First-principles data

Calculations on cubic GaHfNi2 [No. 225] with DFT-r2SCAN yield a cohesion energy of 5.18 eV/atom. With r2SCAN+rVV10, we obtain for spinel MnCr2S4 [Fd-3m] a cohesion energy of 4.44 eV/atom. In experiments on TaV2 (Fd-3m), the volume is 15.29 Å³/atom (diffraction). With DFT-PBE, we obtain for C15 TaV2 [Fd-3m] a mean atomic volume of 15.1 Å³/atom. With PBE0, we obtain for tetragonal HgF [No. 139] a calculated Eg (direct) of 4.56 eV. With DD-r2SCANH with spin-orbit coupling, we obtain for monoclinic LaCsP4O12 [No. 4] (based on the r2SCAN crystal structure) a calculated Eg (direct) of 9.72 eV. Calculations on MnGeO3 [Pbca] with DFT (LDA) yield a formation energy of -1.66 eV/atom. With vdW-DF-cx, we obtain for cubic Co3O4 an elastic stiffness constant C33 of 317 GPa, an elastic stiffness constant C44 of 87.7 GPa and an elastic stiffness constant C66 of 87.7 GPa. As measured, Co2Sr2O5 (Ima2) has a volume of 13.36 Å³/atom (diffraction). Calculations on brownmillerite-type Co2Sr2O5 [No. 46] with AM05 yield a mean atomic volume of 12.7 Å³/atom.